Simulation summary

Crystal; Symmetry; System; Functional; Remark; Result; measured
FeIr2; No. 12; (100) slab, slab thickness = 4.7 Å; HSE06; "not the ground state; doubtful: it includes the strain energy of another functional's geometry"; surface energy per unit area 2.88 J/m2; -
BaSrLaTaO6; No. 8; -; PBEsol; -; cell volume per atom 15.4 Å3/atom; -
Co2Pt2Cu; No. 44; (010) slab, slab thickness = 5.4 Å; PBEsol; -; vacuum work function 5.13 eV; -
Zr8C3N5; No. 8; neutral C vacancy (V_C) (site 3 of 3), 48 atoms per supercell; r²SCAN; -; "mean outward NN displacement Δr around the defect 0.104 Å; maximum host-atom displacement 0.116 Å"; -
TaNb3P4; No. 8; Ti replacing Nb (Ti_Nb) (site 3 of 3), dopant: Ti, 11.1%; r²SCAN; -; "unit-cell parameter a 11.90 Å; lattice constant b 3.327 Å; unit-cell parameter c 6.670 Å; doped-site bond distance d_avg, averaged over the 6 nearest neighbours 2.521 Å; relative change in mean atomic volume -0.264 %"; -
Li2CO3; No. 193; neutral C vacancy (V_C), 36 atoms per supercell; mBJ; -; "calculated max. energy gap near EF 5.288 eV; calculated HOMO-LUMO gap 5.288 eV"; undoped Li2CO3 (C2/c): optical gap 7.5 eV (roughly, between 7.1 and 7.6 eV by the onset's assumed shape, at 295 K, by reflection electron energy loss spectroscopy)
Y2Pt4InGa3; P-4m2; neutral In-on-Pt antisite (site 2 of 3), 30-atom cell, from the pure elements; HSE06; doubtful: it includes the strain energy of another functional's geometry; ΔEf 2.07 eV; -
Cd5HgTe6; R3; neutral Cd vacancy (site 2 of 3), 24-atom cell; DD-r2SCANH; -; calculated HOMO-LUMO gap 0.000 eV; -
Sc4O; No. 15; vanadium replacing Sc (14-fold site), site fraction 1/24; r²SCAN; -; "near-Fermi-level density of states (DOS, window half-width ≈ 0.4 eV) 0.815 states/eV per atom; degree of spin polarisation around EF -4.08 %; total spin magnetic moment of the cell 0.115 Bohr magnetons; highest spin moment of any atom 1.930 Bohr magnetons"; -
IrNiCuAl; No. 216; (110) slab, slab thickness = 8.2 Å; r²SCAN; -; surface energy per unit area 2.11 J/m2; -
TaV2Co5; I4/mmm; -; r²SCAN; -; near-Fermi-level density of states (DOS, window half-width ≈ 0.2 eV) 0.899 states/eV per atom; -
In3GaV4O16; No. 5; -; HSE06; -; "crystal density 5.685 g/cm^3; mean nearest-neighbor separation 1.813 Å; unit-cell parameter a 9.304 Å; lattice constant b 11.24 Å; unit-cell parameter c 6.641 Å; β angle of the conventional unit cell 132.7 degrees"; -